Computed values

Calculations on SrCu2SiS4 (space group No. 121) with HSE yield a calculated minimum direct band gap of 2.42 eV. Experiment gives SrCu2SiS4 (P31) a smallest direct gap of 3.4 eV (powder, diffuse reflectance).
Calculations on cubic perovskite CsMgH3 with an optimally tuned hybrid (PBE-based, with a spin-orbit correction) yield a calculated difference between the minimum direct gap and the fundamental gap with the optimally tuned hybrid functional of 2.22 eV.